* YSc₄AlGaN₇ (Cm, No. 8): DFT (PBE) (remark: doubtful: it includes the strain energy of another functional's geometry) formation enthalpy -1.41 eV/atom
* Ta2WNbMo2C3N3 (Cm): r2SCAN meta-GGA N(E) within ~0.4 eV of EF 0.245 states/eV per atom, mixing enthalpy with respect to P31m Ta₂WNb₃C₃N₃ and P31m Ta₂WMo₃C₃N₃ -19.50 meV/atom
* MnNiAs₂O₆ (R3m, No. 160): WC average electron effective mass 0.73 m_e
* LiAlO2 (P41212), (001) surface, 9.4 Å film: PBE+D3(BJ) conduction band minimum below the vacuum level 2.49 eV
* ordered Al₀.₅Ga₀.₅Cl₃ (C2, No. 5), two-dimensional crystal, 1L: PBE+D3(BJ) (remark: doubtful) average electron effective mass 1.35 m_e
* zinc-blende Si₀.₅Ge₀.₅, (110) surface, hydrogen-terminated film, 9.8 Å thick: HSE06@PBE ionisation energy 4.85 eV
* RuFe₂Ni (P4/mmm, No. 123), (110) surface, t_film = 6.3 Å: LDA (VWN) computed band gap 0.00 eV
* half-Heusler LuAuSn: r²SCAN+rVV10 volume 23.7 Å³ per atom [experimental value: volume 23.58 Å³/atom (diffraction)]
* ordered HfSi₀.₅Ge₀.₅O₄ (P4̄m2, No. 115): r²SCAN0 computed band gap 7.27 eV
* BiSbSeTe₂ (P2/m, No. 10): r²SCAN+D3(BJ) formation enthalpy -0.27 eV/atom
* L10 NiFe (P4/mmm), (110) surface, 5.2 Å film: DFT (PBEsol) work function Φ 4.78 eV
* Mg₂Sn₂As₃ (R3m, No. 160), (112̄0) surface, t_film = 4.0 Å: DFT-LDA (remark: doubtful) N(E) within ~0.2 eV of EF 0.204 states/eV per atom